| compound | symmetry | system | theory | remark | result | expt. |
|---|---|---|---|---|---|---|
| monoclinic BaAu<sub>2</sub>SnTe<sub>2</sub>Se<sub>2</sub> | C2, No. 5 | - | BEEF-vdW | - | formation energy -0.65 eV/atom | - |
| trigonal Ti<sub>2</sub>Sn<sub>2</sub>PtS<sub>10</sub> | P-3m1, No. 164 | lattice fixed to that of Zr<sub>2</sub>Sn<sub>2</sub>PtS<sub>10</sub> | r2SCAN+rVV10 | - | lowest optical phonon at the zone centre (negative if imaginary) 13.16 cm⁻¹ | - |
| NaCl-type indium monotelluride | - | +2.4% (111) biaxial strain | rSCAN | - | density of states within about 0.2 eV of the Fermi level 0.494 states/eV per atom; mean Fermi velocity 9.115 10⁵ m/s; mean in-plane stress, positive in tension 1.448 GPa | - |
| IrO2 | P42/mnm | +2% uniaxial strain along [100], other dimensions held | PET-OMAD-S (machine-learned potential) | - | lowest optical phonon at the zone centre (negative if imaginary) 175.0 cm⁻¹ | - |
| TiPd7 | Fm-3m | - | SevenNet-l3i5 (machine-learned potential) | - | volume 15.4 Å³/atom | - |
| monoclinic FrBrCl | C2/m, No. 12 | - | DFT-PBEsol | - | static dielectric constant 8.7 | - |
| cubic Sr<sub>2</sub>ZrAlO<sub>6</sub> | Fm-3m, No. 225 | - | MACE-MPA-0 (machine-learned potential) | - | lowest optical phonon at the zone centre (negative if imaginary) -46.18 cm⁻¹ | - |
| K2H2Se | C2/c | - | r2SCAN+SOC | - | formation energy -0.78 eV/atom | - |
| rhombohedral SrLaPSe | R3m, No. 160 | - | DFT-PBEsol | - | hole mass (harmonic mean over directions) 0.578 m_e; shear modulus (Hill average) 35.68 GPa; Young's modulus (Hill average) 88.76 GPa; elastic constant C11 106.2 GPa; elastic constant C12 31.15 GPa | - |
| NiLa3O | Pm-3m | - | SevenNet-l3i5 (machine-learned potential) | - | lowest optical phonon at the zone centre (negative if imaginary) -46.16 cm⁻¹ | - |
| cubic Y<sub>2</sub>Cu<sub>6</sub>B | Fm-3m, No. 225 | - | r2SCAN+rVV10 | - | calculated band gap 0.00 eV | - |
| Cd3MgSe4 | R3m | - | DFT-PBEsol | - | lowest optical phonon at the zone centre (negative if imaginary) 27.56 cm⁻¹ | - |
| rhombohedral phosphorus | R-3m, No. 166 | external pressure of 4 GPa | HSE06+D3 | - | volume 20.2 Å³/atom | P (Cmce) at ambient pressure: volume 19.03 Å³/atom (293 K, diffraction) |
| monoclinic Pb<sub>2</sub>Sn<sub>2</sub>HgS<sub>5</sub> | Cm, No. 8 | +1.5% (010) biaxial strain | DFT-PBEsol | without LO-TO splitting | highest zone-center phonon frequency 302 cm-1 | - |
| tetragonal W<sub>2</sub>Mo<sub>2</sub>Si<sub>5</sub>Ge<sub>3</sub> | I4mm, No. 107 | - | PET-OMat-S (machine-learned potential) | - | bulk modulus 188 GPa | - |
| orthorhombic Mg<sub>2</sub>GaSi | Amm2, No. 38 | uniaxially strained by -1.5% along [100] | TM | doubtful: the cell isn't fully relaxed | density of states within about 0.2 eV of the Fermi level 0.215 states/eV per atom; mean Fermi velocity 8.391 10⁵ m/s; energy relative to the unstrained cell 1.364 meV/atom; uniaxial stress, positive in tension -1.825 GPa | - |